crystal, symmetry, system, method, remark, result, measured
RhCuAl4, P4/mmm, -, DFT-LDA, -, density of electronic states g(E) within roughly 0.2 eV on either side of the Fermi level 0.472 states/eV per atom, -
purple gold (AuAl2), -, -, DFT (PBEsol), -, density of electronic states g(E) within roughly 0.2 eV on either side of the Fermi level 0.303 states/eV per atom; average Fermi velocity 10.98 10⁵ m/s; modulus of rigidity (Hill average) 41.52 GPa; E_VRH 111.2 GPa; stiffness matrix element C11 154.1 GPa; stiffness matrix element C12 95.64 GPa, -
LaNi2Si, R-3m, +2.25% [0001]/[11-20] shear strain, DFT (PBEsol), -, density of electronic states g(E) within roughly 0.2 eV on either side of the Fermi level 0.708 states/eV per atom; average Fermi velocity 4.211 10⁵ m/s; strain-induced change in total energy 0.323 meV per atom; shear component of the stress tensor 0.298 GPa, -
TaNb2N3, Cm, -, r2SCAN+rVV10, -, density of electronic states g(E) within roughly 0.2 eV on either side of the Fermi level 0.056 states/eV per atom, -
Mn2FeNi3, Pmmm, -, r2SCAN meta-GGA, -, density of electronic states g(E) within roughly 0.2 eV on either side of the Fermi level 0.578 states/eV per atom; spin polarization around the Fermi energy -34.15 %; maximum local spin moment 3.434 Bohr magnetons, -
nickel monosilicide, Pmmn, -, r2SCAN meta-GGA, -, density of electronic states g(E) within roughly 0.2 eV on either side of the Fermi level 0.255 states/eV per atom; average Fermi velocity 6.116 10⁵ m/s; modulus of rigidity (Hill average) 78.88 GPa; E_VRH 207.2 GPa; ΔE relative to P213 -46.93 meV per atom; Poisson's ratio (Voigt–Reuss–Hill average) 0.314, NiSi (Pnma): Young's modulus 132 GPa (average for polycrystalline thin film)
NbW2Mo, Pmmm, +2.25% [100]/[001] shear strain, DFT (PBEsol), -, density of electronic states g(E) within roughly 0.2 eV on either side of the Fermi level 0.422 states/eV per atom; average Fermi velocity 7.666 10⁵ m/s; strain-induced change in total energy 2.249 meV per atom; shear component of the stress tensor 2.179 GPa, -
WReS3Se, P3m1, -, DFT (PBE), -, density of electronic states g(E) within roughly 0.2 eV on either side of the Fermi level 0.453 states/eV per atom; spin polarization around the Fermi energy 21.18 %; maximum local spin moment 0.485 Bohr magnetons, -
TiSi2C2Sn, P3m1, -, rev-vdW-DF2, -, density of electronic states g(E) within roughly 0.2 eV on either side of the Fermi level 0.454 states/eV per atom; spin polarization around the Fermi energy 23.67 %; maximum local spin moment 0.144 Bohr magnetons, -
NdB6, Pm-3m, at 2.5 GPa, DFT (PBEsol), -, density of electronic states g(E) within roughly 0.2 eV on either side of the Fermi level 1.980 states/eV per atom; spin polarization around the Fermi energy 96.12 %; maximum local spin moment 3.107 Bohr magnetons, "NdB6 (Pm-3m) at ambient pressure: ordered moment 1.74 μB (for Nd, roughly)"
YRe2SiC, Cmcm, ε_biax = -2% in the (001) plane, DFT (PBE), -, density of electronic states g(E) within roughly 0.2 eV on either side of the Fermi level 0.470 states/eV per atom; mean biaxial stress (tension positive) -7.381 GPa, -
ZrReS4, P-6m2, ε_biax = +0.5% in the (0001) plane, LDA+SOC, -, density of electronic states g(E) within roughly 0.2 eV on either side of the Fermi level 0.592 states/eV per atom, -
SrInAl2As, P3m1, -, LAK, -, density of electronic states g(E) within roughly 0.2 eV on either side of the Fermi level 0.339 states/eV per atom, -
NbMoS3Se, P3m1, under 1.5 GPa pressure, r2SCAN+D3(BJ), -, density of electronic states g(E) within roughly 0.2 eV on either side of the Fermi level 0.436 states/eV per atom, -
HfZr4CN4, R3m, ε_biax = +1.5% in the (0001) plane, vdW-DF2, -, density of electronic states g(E) within roughly 0.2 eV on either side of the Fermi level 0.318 states/eV per atom, -
RhCu2Al6, C2/m, -1% strain applied along the [100] axis, DFT (PBE), doubtful, density of electronic states g(E) within roughly 0.2 eV on either side of the Fermi level 0.300 states/eV per atom, -
AuAg2Sb2, Aea2, -, DFT (PBE), -, density of electronic states g(E) within roughly 0.2 eV on either side of the Fermi level 0.291 states/eV per atom, -
ZrTiV2Si4, Pmmm, -, optB88-vdW, -, density of electronic states g(E) within roughly 0.2 eV on either side of the Fermi level 0.577 states/eV per atom, -
TaTi2VSi4, Pmm2, under 16 GPa pressure, DFT-LDA, -, density of electronic states g(E) within roughly 0.2 eV on either side of the Fermi level 0.563 states/eV per atom, -
CaCu5-type YNi5, -, -, rev-vdW-DF2, -, density of electronic states g(E) within roughly 0.2 eV on either side of the Fermi level 1.024 states/eV per atom; spin polarization around the Fermi energy -20.38 %; maximum local spin moment 0.319 Bohr magnetons, -
Ag6CSe, P-6m2, -, r2SCAN meta-GGA, -, density of electronic states g(E) within roughly 0.2 eV on either side of the Fermi level 0.251 states/eV per atom, -
ZrMo2 Laves phase, -, "+1.6% [110] uniaxial strain, lateral dimensions fixed", DFT-LDA, -, density of electronic states g(E) within roughly 0.2 eV on either side of the Fermi level 0.571 states/eV per atom, -
Ta2TiC3, P-3m1, -, optB88-vdW, -, density of electronic states g(E) within roughly 0.2 eV on either side of the Fermi level 0.312 states/eV per atom, -
Ge2Al2Te5, P-3m1, -, r2SCAN meta-GGA, doubtful, density of electronic states g(E) within roughly 0.2 eV on either side of the Fermi level 0.092 states/eV per atom, -
technetium mononitride, Pm-3m, under 6 GPa pressure, DFT (PBE), -, density of electronic states g(E) within roughly 0.2 eV on either side of the Fermi level 0.647 states/eV per atom, -
L12 PdCu3, -, -, revPBE, -, density of electronic states g(E) within roughly 0.2 eV on either side of the Fermi level 0.376 states/eV per atom; average Fermi velocity 6.994 10⁵ m/s, -
TaRhCo2, P4/mmm, +1.5% biaxial strain in the (100) plane, DFT (PBE), -, density of electronic states g(E) within roughly 0.2 eV on either side of the Fermi level 0.836 states/eV per atom; average Fermi velocity 3.034 10⁵ m/s; strain-induced change in total energy 6.590 meV per atom; mean biaxial stress (tension positive) 5.294 GPa, -
zirconium monosilicide, Fm-3m, constrained to the ZrAs lattice, SCAN, -, density of electronic states g(E) within roughly 0.2 eV on either side of the Fermi level 0.225 states/eV per atom; average Fermi velocity 4.621 10⁵ m/s, -
CuFeCl4, Cmmm, -, DFT (PBEsol), -, density of electronic states g(E) within roughly 0.2 eV on either side of the Fermi level 0.689 states/eV per atom; spin polarization around the Fermi energy -7.04 %; maximum local spin moment 3.560 Bohr magnetons, -
Ti2SSe2Te, P3m1, -1.5% biaxial strain in the (0001) plane, DFT-LDA, -, density of electronic states g(E) within roughly 0.2 eV on either side of the Fermi level 0.579 states/eV per atom, -
IrPd2Au3, C2/m, ε_biax = -2.4% in the (100) plane, DFT (PBEsol), -, density of electronic states g(E) within roughly 0.2 eV on either side of the Fermi level 0.854 states/eV per atom; strain-induced change in total energy 15.16 meV per atom; mean biaxial stress (tension positive) -6.125 GPa, -
Ag4CuNiIn2, Pmm2, -, DFT (PBEsol), -, density of electronic states g(E) within roughly 0.2 eV on either side of the Fermi level 0.405 states/eV per atom, -